Computed values

crystal & space group & theory & result & experiment \\
\hline
Ag$_3$MgAlSiO$_6$ & P$\bar{6}$c2 & HSE06 & calculated E$_g$^dir 2.59 eV & - \\
AsO (arsenic monoxide) & P3m1 & r2SCAN & calculated E$_g$^dir 3.82 eV; calculated E$_g$^SOC 3.78 eV & - \\
TlCl (thallium monochloride) & Pnma & HSE06 & calculated E$_g$^dir 3.19 eV; calculated E$_g$^SOC 3.01 eV & TlCl (CsCl structure, Pm-3m): smallest direct gap 3.41 eV (4.2 K, X6+ to X6-); TlCl (Pm-3m): band gap 3.2 eV (single crystal, luminescence excitation spectra) \\
CaLu2O4 & Fd-3m & HSE06 & calculated E$_g$^dir 5.53 eV & - \\
CaBi2Se4 & R-3m & HSE06 & calculated E$_g$^dir 1.31 eV; calculated E$_g$^SOC 0.56 eV & - \\
NaCa$_4$B$_3$N$_6$ & Im$\bar{3}$m & HSE06 & calculated E$_g$^dir 3.97 eV & - \\
K4SnSe4 & P-43n & HSE06 & calculated E$_g$^dir 3.13 eV; calculated E$_g$^SOC 3.01 eV & - \\
ilmenite NaBiO3 & R-3 & HSE06 & calculated E$_g$^dir 2.74 eV; calculated E$_g$^SOC 2.67 eV & band gap 2.6 eV \\
Cd$_3$(SH)S$_2$Cl & Pmn2$_1$ & HSE06 & calculated E$_g$^dir 2.88 eV; calculated E$_g$^SOC 2.87 eV & - \\
BaO (baria) & P6$_3$/mmc & HSE06 & calculated E$_g$^dir 3.50 eV & BaO (NaCl type, Fm-3m): smallest direct gap 3.98 eV (single crystal, 2 K, direct gap at X point) \\
Hf$_5$Ir$_2$Cu$_3$AlSn$_4$ & P1 & HSE06 & calculated E$_g$^dir 0.65 eV; calculated E$_g$^SOC 0.37 eV & - \\
Sc$_2$O$_2$Se & P$\bar{3}$m1 & HSE06 & calculated E$_g$^dir 2.92 eV; calculated E$_g$^SOC 1.95 eV & - \\
Nb$_3$I$_6$F & Cmce & HSE06 & calculated E$_g$^dir 0.95 eV; calculated E$_g$^SOC 0.97 eV & - \\
CaAl$_2$As$_2$ & P6$_3$/mmc & HSE06 & calculated E$_g$^dir 1.83 eV; calculated E$_g$^SOC 0.78 eV & - \\
α-calcium difluoride & - & HSE06 & calculated E$_g$^dir 9.72 eV & smallest direct gap 12.1 eV (far-UV reflectance) \\
LiLaMgAlN3 & C2/m & HSE06 & calculated E$_g$^dir 3.20 eV; density ρ 4.40 g/cc & - \\